Calculated properties

With r2SCAN, we obtain for monoclinic ZrO₂ (under 10 GPa) an atomic volume of 11.1 Å³ per atom. In experiments on ZrO2 (P21/c) at ambient pressure, the volume is 11.88 Å³/atom (diffraction).

Calculations on Y2ScInN4 (P4/mmm) with PBEsol yield a compression modulus of 176 GPa.

Calculations on RbIrSe₂ (rubidium iridium selenide) (R3̄m) with BLYP (remark: without LO-TO splitting) yield an ω_max(Γ) of 192 cm^-1.

Calculations on Ga₆As₅Sb (P3m1) with PBEsol yield an atomic volume of 23.6 Å³ per atom.